Simulation summary

SnGeS3 [P2_1/c] by HSE => computed band gap Eg 2.5 eV [experiment: band gap = 2.23 eV]
Zn2GeO4 (zinc germanate) [R-3] by HSE => computed band gap Eg 4.0 eV [experiment: band gap = 4.68 eV]
CdFe2O4 spinel ferrite, DFT+U geometry obtained with the r2SCAN functional by G₀W₀@r2SCAN+U with spin-orbit coupling => computed band gap Eg 3.6 eV [experiment: band gap = 2.3 eV]
BiTeI (bismuth telluroiodide) [P3m1], lattice parameters and atomic positions from r2SCAN+rVV10 by B3LYP (remark: it relaxed far from the starting structure) => computed band gap Eg 2.1 eV [experiment: optical gap = 0.45 eV (295 K, indirect edge, includes participating phonon energy, absorption edge)]
wulfenite (lead molybdate), structure relaxed at the r²SCAN level by DD-r2SCANH with spin-orbit coupling => computed band gap Eg 4.2 eV
CuSe3Br [Pmna] by HSEsol => computed band gap Eg 2.0 eV [experiment: CuSe3Br (phase not stated): optical gap = 2.0 eV (single crystal, 298 K, approximate value, spectral reflectance)]
epsilon-FeSi [P213], on the r2SCAN structure by HSE => computed band gap Eg 0.0 eV [experiment: band gap = 0.05 eV (B20 (ε))]
La3LuSe6 [Pnnm], lattice parameters and atomic positions from r2SCAN+rVV10 by G₀W₀@PBE => computed band gap Eg 1.3 eV [experiment: band gap = 1.26 eV (powder, diffuse reflectance)]
Sr2SnS3F2 [Pnma] by HSE => computed band gap Eg 3.3 eV [experiment: Sr2SnS3F2 (orthorhombic): band gap = 3.06 eV]
Ag5IO6 [R-3c], on the r2SCAN structure by DD-RSH-CAM with spin-orbit coupling => computed band gap Eg 1.6 eV [experiment: band gap = 1.4 eV (optical)]
defect chalcopyrite HgIn2Te4 [I-4], on the r2SCAN+rVV10 structure by HSE => computed band gap Eg 1.3 eV [experiment: band gap = 0.86 eV (defect chalcopyrite, 298 K, structure assignment uncertain)]
rock-salt rubidium bromide, lattice parameters and atomic positions from r2SCAN+rVV10 by evGW0 => computed band gap Eg 7.7 eV [experiment: band gap = 7.2 eV (NaCl structure)]
orthorhombic LaInO3 [Pnma], on the r2SCAN structure by mTASK => computed band gap Eg 4.6 eV
Sr3Cu2Sc2O5S2 [I4/mmm] by vdW-DF3-opt2 => computed band gap Eg 1.8 eV [experiment: band gap = 3.11 eV (powder, diffuse reflectance)]
Bi7O5F11 [C2] by r2SCAN+rVV10 => computed band gap Eg 4.5 eV [experiment: band gap = 4.05 eV (UV-vis diffuse reflectance)]
pyrite-type MnSe2 [Pa-3], on the r2SCAN structure by r2SCANh => computed band gap Eg 1.5 eV